DFT results

Formula & Space group & System & Theory & Remark & Highest Γ-point phonon frequency [1/cm] & observed \\
\hline
GaInPSb & R3m & - & GGA-PBEsol & without LO-TO splitting & 330 & - \\
AlGa$_{2}$As$_{3}$ & Imm2 & -0.8% biaxial strain in the (001) plane & GGA-PBEsol & without LO-TO splitting & 361 & - \\
TiWSi4 & Amm2 & - & MACE-MPA-0 (machine-learned potential) & doubtful: it relaxed to a cell whose proportions differ from the given one's by over 8%; without LO-TO splitting & 413 & - \\
In3Al4As3Sb4 & R3m & - & PET-OMAD-S (machine-learned potential) & without LO-TO splitting & 349 & - \\
WReO6 & P4/mmm & - & PET-OMat-S (machine-learned potential) & without LO-TO splitting & 886 & - \\
ordered Ge$_{0.25}$Si$_{0.75}$ & Fmm2 & -1.5% uniaxial strain along [001] & Tersoff (force field) & without LO-TO splitting & 554 & Ge0.25Si0.75 (diamond-type random alloy, Fd-3m): highest zone-centre phonon = 502 cm⁻¹ (film, 300 K, Raman scattering) \\
GaZnAuAs$_{2}$ & P2/m & - & PET-MAD-S 1.6 (machine-learned potential) & doubtful: it relaxed to a cell whose proportions differ from the given one's by over 8%; without LO-TO splitting & 185 & - \\
ordered Cd$_{0.5}$Hg$_{0.5}$Cl$_{2}$ & C2/m & - & BLYP+D3 & without LO-TO splitting & 242 & - \\
AlB$_{4}$As$_{5}$ & R3m & - & PET-MAD-S 1.6 (machine-learned potential) & without LO-TO splitting & 671 & - \\
ordered Sn$_{0.5}$Si$_{0.5}$O$_{2}$ & Cmmm & - & MACE-MPA-0+D3(BJ) (machine-learned potential) & without LO-TO splitting & 836 & - \\
Ge3Si & P-4m2 & -2% biaxial strain in the (100) plane & r²SCAN & without LO-TO splitting & 417 & - \\
germanium(II) selenide & - & isolated sheet, +0.75% uniaxial strain along a shortest lattice vector & GGA-PBEsol & without LO-TO splitting & 237 & - \\
Hg3Bi2 & Pn-3m & - & PET-MAD-S 1.6 (machine-learned potential) & without LO-TO splitting & 94 & - \\
MoZrN$_{2}$ & P-3m1 & - & GGA-PBE & without LO-TO splitting & 542 & - \\
ordered MnS$_{0.5}$Se$_{0.5}$ & R-3m & - & GGA-PBEsol & without LO-TO splitting & 252 & - \\
high quartz (silicon(IV) oxide) & - & +3% biaxial strain in the (10-10) plane & GGA-PBEsol & without LO-TO splitting & 1159 & unstrained SiO2 (rutile (stishovite), P42/mnm): highest zone-centre phonon = 967 cm⁻¹ (Raman scattering) \\